Zn3SeTe2 [C222]
functional: DFT (PBEsol)
conduction-band effective mass: 0.05 mₑ

Ba2GaO3Br [P4/nmm], at 6 GPa
functional: DFT (PBEsol)
direction-averaged hole mass m_h (harmonic mean): 2.181 mₑ

SrBaLiO6At [F-43m]
functional: PET-MAD-S 1.6 (machine-learned potential)
remark: without LO-TO splitting
maximum zone-center phonon frequency (no LO-TO splitting): 660 cm^-1

FeCSi [C2/m], opposite spins on successive (010) layers
functional: TM
remark: doubtful: it includes the strain energy of another functional's geometry
energy difference E − E(FM start): -21.73 meV per Fe atom

TiMoReS6 [Cm]
functional: r2SCAN+rVV10
calculated electronic band gap: 0.00 eV

AlMn2WB4 [Pmmm], in the CrMn2AlB4 lattice
functional: r2SCAN meta-GGA
net spin moment: 0.36 μB per atom

C3H3N7S3 [P-1], at 4.5 GPa
functional: HISS
remark: doubtful
conduction-band effective mass: 0.81 mₑ

CrRaS2 [P4/nmm], ferromagnetically ordered
functional: SCAN
remark: doubtful: it includes the strain energy of another functional's geometry
formation energy from the elements: -1.64 eV/atom

SrRaSTe [P21/m], ordered, space group Pm, 50% unlike pairs
functional: OFR2
calculated electronic band gap: 1.88 eV

ScSb2 [P4/nmm]
functional: rVV10
remark: doubtful: it includes the strain energy of another functional's geometry
formation energy from the elements: -0.42 eV/atom

Ti4NiAg [P4/mmm], -1% biaxial strain in the (110) plane
functional: HSEsol
calculated electronic band gap: 0.00 eV

ScHfGa4 [F-43m]
functional: DFT (PBEsol)
lowest ω_opt(Γ) (< 0 if imaginary): 61.81 cm^-1
reflectance (589 nm): 61.29 %
index of refraction at 589 nm: 4.584
optical extinction coefficient at a wavelength of 589 nm: 4.023
index of refraction at 193 nm: 0.941
optical extinction coefficient at a wavelength of 193 nm: 2.662

β-GaS
functional: r2SCAN+D3(BJ)
direction-averaged hole mass m_h (harmonic mean): 0.478 mₑ

ordered GaTe0.5Se0.5 [P3m1], ordered, space group P3m1, 0% unlike pairs
functional: HSE06+D3
energy per atom referenced to the P-6m2-ordered phase with 33% unlike pairs: 0.599 meV per atom

B27-TiB, under biaxial strain of -2.4% in the (010) plane
functional: HSE06 hybrid DFT
V/N: 10.0 Å³ per atom
observed: unstrained TiB (Pnma): volume 10.67 Å³/atom (diffraction)

BaTeF6 [C2/m]
functional: DFT (PBEsol)
remark: doubtful
direction-averaged hole mass m_h (harmonic mean): 0.938 mₑ

VTe [Cmcm], uniaxial strain ∥ [100]: +2.4%, transverse dimensions constant
functional: WC
largest atomic spin magnetic moment: 1.882 μ_B

MgCd2Hg2Te5 [I-4m2], -1% uniaxial strain along [001]
functional: HSE06 hybrid DFT
V/N: 34.9 Å³ per atom

BiScMg2O6 [R3]
functional: r2SCAN meta-GGA
V/N: 11.5 Å³ per atom

Co5Ti [F-43m], under biaxial strain of +1.5% in the (001) plane
functional: r2SCAN meta-GGA
remark: doubtful
net spin moment: 1.27 μB per atom

CuLaO3 [Pm-3m]
functional: DFT-LDA
V/N: 10.8 Å³ per atom
observed: CuLaO3 (P4/mmm): volume 11.59 Å³/atom (diffraction)

La5Si2O12 [C2/m]
functional: HSE06 hybrid DFT
formation energy from the elements: -3.13 eV/atom

MoNb3C4 [I4/mmm], in the Zr3MoC4 lattice
functional: r2SCAN meta-GGA
mean density of states in a window of roughly ±0.2 eV centred on E_F: 0.490 states/eV per atom
VRH shear modulus G: 147.0 GPa
modulus of elasticity (Hill average): 353.3 GPa
C11: 391.0 GPa
C12: 108.8 GPa
C13: 95.50 GPa

CoTaSe5 [Cmcm]
functional: DFT-LDA
calculated electronic band gap: 0.00 eV